vacancy-ordered double perovskite Cs<sub>2</sub>SnBr<sub>6</sub> (Fm-3m, no. 225) by MACE-MPA-0 (machine-learned potential) -> arithmetic mean of the Voigt and Reuss shear moduli 5.96 GPa, Hill Young's modulus E<sub>H</sub> 14.74 GPa, elastic stiffness constant C<sub>11</sub> 17.66 GPa, elastic stiffness constant C<sub>12</sub> 5.13 GPa, elastic stiffness constant C<sub>44</sub> 5.77 GPa, Poisson's ratio (Hill) 0.236
W<sub>2</sub>Mo<sub>2</sub>Ge<sub>3</sub>Si<sub>5</sub> (Pm, no. 6) by DFT-PBEsol -> E<sub>f</sub> -0.36 eV atom⁻¹
Ba<sub>2</sub>CuMoSe<sub>6</sub> (I4/m, no. 87) by DFT-PBEsol -> E<sub>f</sub> -0.88 eV atom⁻¹
ZrSSe (C2/m, no. 12), +1.5% axial strain in the [010] direction by PBE+D3(BJ) -> lowest zone-centre optic mode frequency (negative when imaginary) 65.64 cm-1
MgCu4Sn (F-43m) by DFT-PBEsol -> mean atomic volume 14.1 Å³/atom
Sr2TiSnO6 (I4/m) by B3LYP -> calculated smallest valence-to-conduction band gap at the same k-point 4.669 eV
rhombohedral CsGeCl3 (R3m), -1.5% biaxial strain in the (0001) plane by HSE06@PBE -> calculated E<sub>g</sub> 2.68 eV
Sn5GePb4 (Imm2) by PET-MAD-S 1.6 (machine-learned potential) (remark: without LO-TO splitting) -> highest-frequency Γ mode without LO–TO splitting 198 cm-1
TlGaBi<sub>2</sub> (P4/mmm, no. 123), using the TlInBi<sub>2</sub> cell parameters by DFT (LDA) -> density of states N(E) averaged over approximately E<sub>F</sub> ± 0.2 eV 0.467 states/eV per atom
t-HfO<sub>2</sub> by DFT (LDA) -> E<sub>f</sub> -3.87 eV atom⁻¹; vs expt.: HfO2 (hafnia): formation enthalpy = -1113 kJ/mol (298.15 K)
Al3As2Sb (Cm) by DFT-r2SCAN -> ρ 3.903 g/cm³, nearest-neighbor distance averaged over all atoms 2.493 Å, lattice parameter a 21.47 Å, unit cell dimension b 4.135 Å, unit-cell parameter c 7.166 Å, conventional unit cell angle β 109.4 deg
rock-salt LiCl (Fm-3m, no. 225), +4.5% biaxial (110) strain at constant perpendicular cell length by DFT-PBE -> calculated E<sub>g</sub> 5.93 eV; vs expt.: unstrained LiCl (Fm-3m): band gap = 9.4 eV
Hf<sub>3</sub>SiO<sub>4</sub> (Imm2, no. 44) by DFT-r2SCAN (remark: doubtful: it includes the strain energy of another functional's geometry) -> E<sub>f</sub> -2.22 eV atom⁻¹
GeSnO<sub>4</sub> (P6<sub>3</sub>, no. 173) by DFT-HSE06 -> calculated smallest valence-to-conduction band gap at the same k-point 4.374 eV
K<sub>10</sub>N<sub>3</sub>Br (P-6m2, no. 187) by PW91 (remark: without LO-TO splitting) -> highest-frequency Γ mode without LO–TO splitting 276 cm-1
LiBeAs (P4/nmm, no. 129), uniaxial ε_[100] = +2%, ε<sub>⊥</sub> = 0 by DFT (LDA) -> effective mass of electrons 0.32 m₀
MoSeO4 (P2/m) by DFT (LDA) -> net magnetic moment μ 0.00 Bohr magnetons per atom
Al2YLuO6 (P4/mmm, #123) by DFT-PBEsol -> calculated E<sub>g</sub> 2.90 eV
MoSe<sub>2</sub>, 2D form, -1% in-plane biaxial strain by MACE-MPA-0+D3(BJ) (machine-learned potential) (remark: without LO-TO splitting) -> highest-frequency Γ mode without LO–TO splitting 341 cm-1
Bi<sub>2</sub>Se<sub>3</sub>, 2D form by DFT-PBEsol -> electron affinity (EA) 5.11 eV
EuIn<sub>2</sub>SiGe (I4mm, no. 107) by SevenNet-0 (machine-learned potential) -> mean atomic volume 25.1 Å³/atom
Cd<sub>2</sub>SbBr (P3m1, no. 156) by PBE+D3 -> density of states N(E) averaged over approximately E<sub>F</sub> ± 0.4 eV 0.233 states/eV per atom
La<sub>2</sub>BiAlO<sub>6</sub> (P-6m2, no. 187), using the La<sub>2</sub>YAlO<sub>6</sub> cell parameters by optB88-vdW -> calculated E<sub>g</sub> 2.24 eV
L12 PtNi3 (Pm-3m) by WC -> density of states N(E) averaged over approximately E<sub>F</sub> ± 0.2 eV 1.647 states/eV per atom, ⟨v<sub>F</sub>⟩ 2.520 10⁵ m/s, spin polarisation in the vicinity of the Fermi level -66.00 %, maximum local spin moment 0.739 Bohr magnetons